DFT results

We ran GLLB-SC on hexagonal ordered Sc0.5In0.5N (#187) (+2.4% axial strain in the [0001] direction) and found that its theoretical minimum vertical band gap is 1.463 eV.
When trigonal ordered InSe0.5S0.5 (#156) (at a pressure of 3 GPa) is calculated with RPBE+D3, the theoretical minimum vertical band gap is 0.730 eV.
When TaNbO5 (P21/m) (-3.6% uniaxial strain along [010]) is calculated with HSE06@PBE, the theoretical minimum vertical band gap is 4.791 eV.
We ran DFT-PBE on orthorhombic HfSn2SiO8 (#65) ((001)-plane biaxial strain: +3%, cell clamped out of plane) and found that its theoretical minimum vertical band gap is 1.172 eV.
When tetragonal lead tetroxide (#135) (-1% axial strain in the [100] direction) is calculated with DFT-PBE, the theoretical minimum vertical band gap is 1.192 eV.
In the lab, SrO (Fm-3m) shows a smallest direct gap of 5.79 eV (NaCl structure, 2 K, at X). When rock-salt SrO (Fm-3m) is calculated with PBE0, the theoretical minimum vertical band gap is 5.697 eV.
We ran DFT-PBEsol on orthorhombic Mg2Zn2SeTe3 (#25) (+5.4% [001]/[010] shear strain) and found that its theoretical minimum vertical band gap is 1.160 eV.
We ran hybrid DFT (HSE06) on an ultrathin sheet of GeBiSbTe4 and found that its theoretical minimum vertical band gap is 0.813 eV.
When alpha-LiH2N (I-4) (at 6 GPa) is calculated with AM05, the theoretical minimum vertical band gap is 4.101 eV.
When an ultrathin sheet of GaAsP2 (uniaxially strained by +1.5% along a shortest lattice vector) is calculated with DFT-PBE, the theoretical minimum vertical band gap is 0.452 eV.
When CuAu-ordered Ga0.5Al0.5As (#115) (+1% axial strain in the [001] direction) is calculated with HSE06@PBE, the theoretical minimum vertical band gap is 1.951 eV.
When trigonal ordered Si0.5Ge0.5 (#156) is calculated with HSEsol, the theoretical minimum vertical band gap is 1.460 eV.
We ran DFT-PBEsol on SrPbTi2O6 (I4mm) and found that its theoretical minimum vertical band gap is 2.058 eV.
When Ga4TeSe3 (P3m1) (at 2 GPa) is calculated with PBE+D3(BJ), the theoretical minimum vertical band gap is 0.490 eV.
We ran PBE0@PBE on beta-YDS (#12) (+1% axial strain in the [010] direction) and found that its theoretical minimum vertical band gap is 7.318 eV.
In experiments on WO3 (P21/c), the smallest direct gap is 3.5 eV (direct optical gap, photoelectrochemical). We ran GW (G0W0 from LDA) on cubic tungstic oxide (#221) and found that its theoretical minimum vertical band gap is 2.380 eV.
When unstrained InGaO3 (β-Ga2O3 type, C2/m) is measured, the band gap is 3.3 eV (approximate). We ran HSE06@PBE on rhombohedral InGaO3 (#148) (-0.8% (0001) biaxial strain) and found that its theoretical minimum vertical band gap is 3.523 eV.
Experimentally, MgGeN2 (Pna21) has a band gap of 4.28 eV (film, optical transmittance). When orthorhombic MgGeN2 (Pna21) is calculated with HSE06@PBE, the theoretical minimum vertical band gap is 4.300 eV.
When monoclinic Mo4S3Se2Te3 (#6) (+1% (001) biaxial strain) is calculated with HSE06@PBE, the theoretical minimum vertical band gap is 1.390 eV.
We ran DFT-PBE on monoclinic Sc5InN6 (#12) (-1.6% (001) biaxial strain) and found that its theoretical minimum vertical band gap is 0.933 eV.
We ran GW (G0W0 from PBE) on hexagonal La2SSe2 (#187) ((10-10)-plane biaxial strain: -1.5%, cell clamped out of plane) and found that its theoretical minimum vertical band gap is 2.438 eV.
We ran HSE06@PBE on an ultrathin sheet of germanium monoselenide (in-plane εxx = εyy = +1%) and found that its theoretical minimum vertical band gap is 1.345 eV.
In the lab, unstrained InSbSe3 (Pnma) shows a band gap of 0.92 eV (optical measurement). When rhombohedral InSbSe3 (#160) (+1.5% (0001) biaxial strain) is calculated with HSEsol, the theoretical minimum vertical band gap is 0.884 eV.
When La2ScAlO6 (R-3) (+1.6% biaxial strain in the (0001) plane, other dimensions held) is calculated with DFT-PBE, the theoretical minimum vertical band gap is 4.275 eV.
When beta-LAH (+2% axial strain in the [001] direction) is calculated with LAK, the theoretical minimum vertical band gap is 4.963 eV.
When monoclinic WMo3S3Te5 (#6) (-1.6% (001) biaxial strain) is calculated with HSE06@PBE, the theoretical minimum vertical band gap is 1.365 eV.
We ran PBE0@PBE on monoclinic MgZnSi2O6 (#8) (+1% (100) biaxial strain) and found that its theoretical minimum vertical band gap is 6.341 eV.
We ran GW (G0W0 from PBE) on hexagonal Y2SeTe2 (#187) and found that its theoretical minimum vertical band gap is 2.292 eV.
When rhombohedral TiSiC2 (#160) (-1.6% axial strain in the [0001] direction) is calculated with HSE06+D3(BJ), the theoretical minimum vertical band gap is 2.283 eV.
In experiments on BaTiO3 (Pm-3m), the band gap is 3.41 eV (thermal gap from high-temperature equilibrium conductivity (above 600 C), conductivity minimum vs PO2). We ran HSE03 on cubic BaTiO3 (Pm-3m) and found that its theoretical minimum vertical band gap is 2.978 eV.
When orthorhombic BiTaF8 (#65) is calculated with DFT (r2SCAN), the theoretical minimum vertical band gap is 3.471 eV.
When monoclinic ordered Sc0.75Al0.25N (#12) (-0.8% (001) biaxial strain) is calculated with hybrid DFT (HSE06), the theoretical minimum vertical band gap is 2.518 eV.